In experiments on NaPTeO5 (P-1), the band gap is 3.83 eV (powder, 298 K, UV-vis-NIR diffuse reflectance). Within GW (G0W0 from r2SCAN), NaPTeO5 (space group P-1) is found to have a calculated direct band gap of 6.31 eV, a quasiparticle residue at the top of the valence band of 0.80, a CBM quasiparticle weight Z of 0.83, a calculated E_gap with SO coupling of 6.09 eV and a calculated smallest direct gap including spin–orbit coupling (SOC) of 6.25 eV.

Within HSE06, K2ZrSi2O7 (space group P21/c, monoclinic) is found to have a calculated direct band gap of 6.46 eV and a calculated E_gap with SO coupling of 6.45 eV.

Within r2SCAN+rVV10, C15HClF10N2O2 (space group Cmc21, orthorhombic) is found to have a calculated direct band gap of 3.29 eV.

SnTeO4 (space group Pnc2) was studied in r2SCAN, where its calculated direct band gap equals 2.40 eV and its calculated E_gap with SO coupling equals 2.19 eV.

C16H40CuN14 (space group I4/m) was studied in HSE06, where its calculated direct band gap equals 3.22 eV.

Within HSE06, ZrTeS (space group R3m, rhombohedral) is found to have a calculated direct band gap of 0.84 eV and a calculated E_gap with SO coupling of 0.00 eV.

C20H18O2 (space group P-1) was studied in HSE06, where its calculated direct band gap equals 4.70 eV and its calculated E_gap with SO coupling equals 4.70 eV.

Within HSE06, YAcGeO5 (space group C2/c, monoclinic) is found to have a calculated direct band gap of 4.99 eV, a calculated E_gap with SO coupling of 4.96 eV and a calculated smallest direct gap including spin–orbit coupling (SOC) of 4.96 eV.

Within HSE06, KAsOF4 (space group P21/c, monoclinic) is found to have a calculated direct band gap of 6.51 eV and a calculated E_gap with SO coupling of 6.40 eV.

Within HSE06, Ca2InVO6 (space group P21/c) is found to have a calculated direct band gap of 3.39 eV and a calculated E_gap with SO coupling of 3.31 eV.

BaScBS4 (space group P21/m, monoclinic) was studied in HSE06, where its calculated direct band gap equals 2.54 eV and its calculated E_gap with SO coupling equals 2.39 eV.

Cu2MnF8 (space group Fmm2, orthorhombic) was studied in r2SCAN+U, where its calculated direct band gap equals 2.00 eV.